First-principles data

[r2SCAN+rVV10] Cu2In2TiS4 in P42/mcm: volume = 21.4 Å³/atom
[DFT (r2SCAN)] CaRh2O4 in P4122: volume = 12.2 Å³/atom [observed: CaRh2O4 (Pnma): volume 10.48 Å³/atom (diffraction)]
[DFT (r2SCAN)] K3PdAu5 in P-3m1: volume = 22.0 Å³/atom
[DFT (r2SCAN)] Mg2NiCu3 in R-3m: volume = 13.7 Å³/atom
[DFT (r2SCAN)] Rb2GdYS4 in R-3m: volume = 27.7 Å³/atom
[r2SCANh] Zn2Ge2AsP3 in C2: volume = 20.4 Å³/atom
[DFT-PBEsol] MnIrSi3 in Pbcn: volume = 13.0 Å³/atom
[DFT (r2SCAN)] witherite (BaCO3) in Pnma: volume = 15.3 Å³/atom [observed: volume 15.22 Å³/atom (diffraction)]
[DFT (r2SCAN)] TiRuAl2Si2 in F222: volume = 14.1 Å³/atom
[DFT-PBEsol] GaNbO4 in I41md: volume = 10.9 Å³/atom [observed: GaNbO4 (C2): volume 12.59 Å³/atom (diffraction)]
[DFT (r2SCAN)] MgGa2GeN4 in R-3: volume = 17.2 Å³/atom
[r2SCAN+rVV10] MgInSbSe in Pmn21: volume = 30.5 Å³/atom
[DFT (r2SCAN)] Cs3Pt in Pnma: volume = 52.4 Å³/atom
[r2SCAN+rVV10] Sb2B3N3 in P321: volume = 17.8 Å³/atom
[hybrid DFT (HSE06)] CuNbMo2Se6 in Cmc21: volume = 20.4 Å³/atom
[DFT (r2SCAN)] 10H-SiC in P3m1: volume = 10.3 Å³/atom [observed: volume 10.34 Å³/atom (diffraction)]
[DFT (r2SCAN)] TiTa3V2C in Fd-3m: volume = 14.6 Å³/atom
[r2SCAN+rVV10] HgZn2Te3 in Cc: volume = 30.1 Å³/atom
[DFT (r2SCAN)] Zr7MnCo12ZnInSn6 in R3m: volume = 16.5 Å³/atom
[optB86b-vdW] 3R-CaSi2: volume = 22.1 Å³/atom [observed: CaSi2 (P-3m1): volume 22.25 Å³/atom (diffraction)]
[DFT (r2SCAN)] BaMgThTiO6 in Pc: volume = 12.7 Å³/atom
[DFT (r2SCAN)] TaMo in Imma: volume = 16.7 Å³/atom
[DFT (r2SCAN)] AgIn(SeO4)2 in C2/m: volume = 14.6 Å³/atom
[DFT (r2SCAN)] Sc3ZrN4 in Pm-3m: volume = 11.6 Å³/atom